DFT-r2SCAN gives cesium zinc iodide (Cs₃ZnI₅) (Pnma, no. 62) a r2SCAN gap without SOC of 3.74 eV. When Cs3ZnI5 (Pnma) is measured, the optical gap is 4.33 eV (zero-dimensional halide with isolated ZnI4 tetrahedra, diffuse reflectance).
DFT-r2SCAN predicts that boralsilite (Al₁₆Si₂B₆O₃₇) has a r2SCAN gap without SOC of 5.10 eV.
DFT-r2SCAN gives sodium cadmium gallium fluoride (NaCdGaF₆) (P-31c, no. 163) a r2SCAN gap without SOC of 5.26 eV.
DFT-r2SCAN predicts that barium tin telluride (BaSn₄Te₅) (Immm, no. 71) has a r2SCAN gap without SOC of 0.57 eV.
DFT-r2SCAN gives yttrium copper sulfide (YCuS₂) (P2₁2₁2₁, no. 19) a r2SCAN gap without SOC of 1.34 eV.
DFT-r2SCAN predicts that Ni2In-type Rb2S (P63/mmc) has a r2SCAN gap without SOC of 2.77 eV.
DFT-r2SCAN gives sodium thallium indium fluoride (Na₂TlInF₆) (R3, no. 146) a r2SCAN gap without SOC of 4.44 eV.
DFT-r2SCAN predicts that K7Ag3O8 (P1) has a r2SCAN gap without SOC of 1.47 eV.
DFT-r2SCAN gives Bi2ZnTiO6 (I4mm) a r2SCAN gap without SOC of 1.99 eV.
DFT-r2SCAN predicts that sodium copper chloride (NaCuCl₂) (Pnma, no. 62) has a r2SCAN gap without SOC of 3.04 eV.
DFT-r2SCAN gives lithium actinium copper oxide (LiAc₄CuO₈) (Cmmm, no. 65) a r2SCAN gap without SOC of 0.53 eV.
DFT-r2SCAN gives skutterudite Co₂Ge₃Te₃ a r2SCAN gap without SOC of 0.71 eV. Experiment gives it a band gap of 0.77 eV (n-type).
DFT-r2SCAN gives Tl(H₂)(SeH) (P2₁/c, no. 14) a r2SCAN gap without SOC of 2.53 eV.
DFT-r2SCAN predicts that C₁₁H₉N₃O₄ (P2₁/m, no. 11) has a r2SCAN gap without SOC of 2.73 eV.
DFT-r2SCAN gives barium strontium arsenide (Ba₂SrAs₂) (P-3m1, no. 164) a r2SCAN gap without SOC of 0.65 eV.
DFT-r2SCAN predicts that TlCuZrS3 (Cmcm) has a r2SCAN gap without SOC of 0.89 eV.
DFT-r2SCAN predicts that sodium barium arsenide (NaBaAs) (P-62m, no. 189) has a r2SCAN gap without SOC of 1.19 eV.
DFT-r2SCAN gives lutetium orthotantalate (I4₁/a, no. 88) a r2SCAN gap without SOC of 4.88 eV.
DFT-r2SCAN predicts that C₁₂H₁₀Cl₂N₆O₈ (P-1, no. 2) has a r2SCAN gap without SOC of 1.68 eV.
DFT-r2SCAN predicts that C₈H₁₀N₁₆O₅ (C2/c, no. 15) has a r2SCAN gap without SOC of 2.30 eV.
DFT-r2SCAN predicts that DB-TTF (Cc, no. 9) has a r2SCAN gap without SOC of 2.07 eV.
DFT-r2SCAN predicts that lithium cadmium iodide (Li₂CdI₄) (I-4, no. 82) has a r2SCAN gap without SOC of 3.45 eV.
DFT-r2SCAN predicts that Ba₂PoF₈ (Imm2, no. 44) has a r2SCAN gap without SOC of 5.37 eV.
DFT-r2SCAN predicts that sodium gold fluoride (NaAuF₆) (R-3, no. 148) has a r2SCAN gap without SOC of 2.89 eV.
DFT-r2SCAN gives C₃₂H₃₄N₄O₁₀ (P-1, no. 2) a r2SCAN gap without SOC of 1.05 eV.
DFT-r2SCAN predicts that francium rubidium palladium fluoride (FrRb₂PdF₅) (P4/mbm, no. 127) has a r2SCAN gap without SOC of 2.78 eV.
DFT-r2SCAN predicts that CoTiTaO6 (P42nm) has a r2SCAN gap without SOC of 0.92 eV.
DFT-r2SCAN predicts that Ba₂H₃F (Pmc2₁, no. 26) has a r2SCAN gap without SOC of 4.04 eV.
DFT-r2SCAN gives cesium sodium vanadium oxide (Cs₂NaVO₄) (P2₁/m, no. 11) a r2SCAN gap without SOC of 4.37 eV.
DFT-r2SCAN predicts that thallium gold bromide (TlAuBr₆) (P-1, no. 2) has a r2SCAN gap without SOC of 1.28 eV.
DFT-r2SCAN predicts that calcium hafnium zirconium nitride (Ca₃Hf₂ZrN₆) (C2/m, no. 12) has a r2SCAN gap without SOC of 0.85 eV.
DFT-r2SCAN predicts that TlYTe2 (R-3m) has a r2SCAN gap without SOC of 0.81 eV.